Computed values

Q: What does PBEsol give for tetragonal AgCuSc2Se4 (I-42m, tetragonal) (+1.5% uniaxial strain along [001], other dimensions held) (remark: without LO-TO splitting)?
A: The top zone-centre optical mode is 267 cm-1.

Task: estimate the HSE06 result for tetragonal AuCa2Pd (P4/mmm, tetragonal) (remark: without LO-TO splitting).
Answer: top zone-centre optical mode 198 cm-1

Task: estimate the r2SCAN result for monoclinic AlAs4Ga2In (Cm, monoclinic) (on the lattice of InGa2AlP4) (remark: without LO-TO splitting).
Answer: top zone-centre optical mode 407 cm-1

Task: estimate the HSE12s result for InZn2 (R-3m) (remark: without LO-TO splitting).
Answer: top zone-centre optical mode 170 cm-1

Q: What does r2SCAN give for In2Al2N3As (Cmm2) (at 3 GPa) (remark: without LO-TO splitting)?
A: The top zone-centre optical mode is 636 cm-1.

Q: What does PET-OMat-S (machine-learned potential) give for monoclinic AuInTe4 (C2/m, monoclinic) (+3% biaxial strain in the (001) plane) (remark: doubtful: the cell's symmetry or starting geometry may have kept it from a lower structure; without LO-TO splitting)?
A: The top zone-centre optical mode is 126 cm-1.

Q: What does PBEsol give for rhombohedral BeP2Rb4 (R-3m, rhombohedral) (remark: without LO-TO splitting)?
A: The top zone-centre optical mode is 851 cm-1.

Q: What does PET-OMat-S (machine-learned potential) give for cubic Cu5Nb (F-43m, cubic) (at 6 GPa) (remark: without LO-TO splitting)?
A: The top zone-centre optical mode is 406 cm-1.

Task: estimate the PET-OMAD-S (machine-learned potential) result for orthorhombic PbSnSrTe3 (Imm2, orthorhombic) (remark: without LO-TO splitting).
Answer: top zone-centre optical mode 149 cm-1

Q: What does HSE06+D3 give for rhombohedral CF2Sc2 (R-3m, rhombohedral) (+2.25% biaxial strain in the (0001) plane, other dimensions held) (remark: without LO-TO splitting)?
A: The top zone-centre optical mode is 667 cm-1.

Q: What does PET-MAD-S 1.6 (machine-learned potential) give for hexagonal close-packed ruthenium (+2% uniaxial strain along [1-100], other dimensions held) (remark: without LO-TO splitting)?
A: The top zone-centre optical mode is 221 cm-1.

Q: What does r2SCAN give for trigonal BaN2Zn2 (P-3m1, trigonal) (remark: without LO-TO splitting)?
A: The top zone-centre optical mode is 474 cm-1.

Task: estimate the HSE06 result for LaAlTe2 (Pm) (-3.6% uniaxial strain along [001]) (remark: without LO-TO splitting).
Answer: top zone-centre optical mode 300 cm-1

Task: estimate the r2SCAN result for HgZn4S2Se3 (R3m) (remark: without LO-TO splitting).
Answer: top zone-centre optical mode 330 cm-1

Q: What does PBEsol give for tetragonal CuFePd2 (P4/mmm, tetragonal) (remark: without LO-TO splitting)?
A: The top zone-centre optical mode is 256 cm-1.

Q: What does PBEsol give for trigonal ClCsO6Ti (P312, trigonal) (-1.2% biaxial strain in the (0001) plane) (remark: without LO-TO splitting)?
A: The top zone-centre optical mode is 758 cm-1.

Q: What does rVV10 give for trigonal S2SeSn2Te (P3m1, trigonal) (remark: without LO-TO splitting)?
A: The top zone-centre optical mode is 285 cm-1.

Q: What does r2SCAN give for orthorhombic CuTa5 (Cmmm, orthorhombic) (remark: without LO-TO splitting)?
A: The top zone-centre optical mode is 185 cm-1.

Q: What does rVV10 give for monoclinic phosphorus (P) (P2/m, monoclinic) (+1% uniaxial strain along [010]) (remark: without LO-TO splitting)?
A: The top zone-centre optical mode is 443 cm-1.
Experimentally, unstrained P (orthorhombic A17 black phosphorus, Cmce) has a highest zone-centre phonon of 467 cm⁻¹ (Raman).

Task: estimate the GFN1-xTB (tight binding) result for tetragonal Pt8Ta (I4/mmm, tetragonal) (+1.6% uniaxial strain along [100]) (remark: without LO-TO splitting).
Answer: top zone-centre optical mode 155 cm-1

Task: estimate the HSE06 result for monoclinic Br4K2RbTl (P2/m, monoclinic) (on the lattice of RbK2TlCl4) (remark: without LO-TO splitting).
Answer: top zone-centre optical mode 154 cm-1

Q: What does r2SCAN give for tetragonal Ru5Si4Ta (P4/mmm, tetragonal) (+1.5% biaxial strain in the (110) plane) (remark: without LO-TO splitting)?
A: The top zone-centre optical mode is 449 cm-1.

Task: estimate the SevenNet-0 (machine-learned potential) result for tetragonal Ag2CdTe4V (I-42m, tetragonal) (-1% uniaxial strain along [001]) (remark: without LO-TO splitting).
Answer: top zone-centre optical mode 201 cm-1

Q: What does PET-OMat-S (machine-learned potential) give for antiperovskite InNTi3 (-2% biaxial strain in the (001) plane) (remark: without LO-TO splitting)?
A: The top zone-centre optical mode is 612 cm-1.